crystal	space group	case	experiment	theory	mean atomic volume [A^3/atom]
monoclinic ZrSi<sub>2</sub>O<sub>6</sub>	C2, monoclinic	-	-	DFT-PBE	16.4
rhombohedral MgZnSn<sub>2</sub>O<sub>6</sub>	R3, rhombohedral	-	-	BLYP	12.4
cubic Na<sub>3</sub>P	Fm-3m, cubic	-	Na3P (P63/mmc): volume = 23.32 Å³/atom (165 K, diffraction)	PET-OMat-S (machine-learned potential)	21.4
BaPbSn2O6	P4/mmm	-2% uniaxial strain along [110]	-	DFT-PBE	14.2
trigonal Co<sub>3</sub>Pd	P-3m1, trigonal	ε_[0001] = +3%, uniaxial	-	PET-OMat-S (machine-learned potential)	12.3
rhombohedral GaBN<sub>2</sub>	R3m, rhombohedral	P = 20 GPa	-	PET-OMat-S (machine-learned potential)	8.1
olivine Mg<sub>2</sub>SiO<sub>4</sub>	-	-	volume = 10.37 Å³/atom (diffraction)	rigid-ion Morse (force field)	10.6
orthorhombic SiCO<sub>4</sub>	C222<sub>1</sub>, orthorhombic	-	-	MACE-MPA-0 (machine-learned potential)	10.6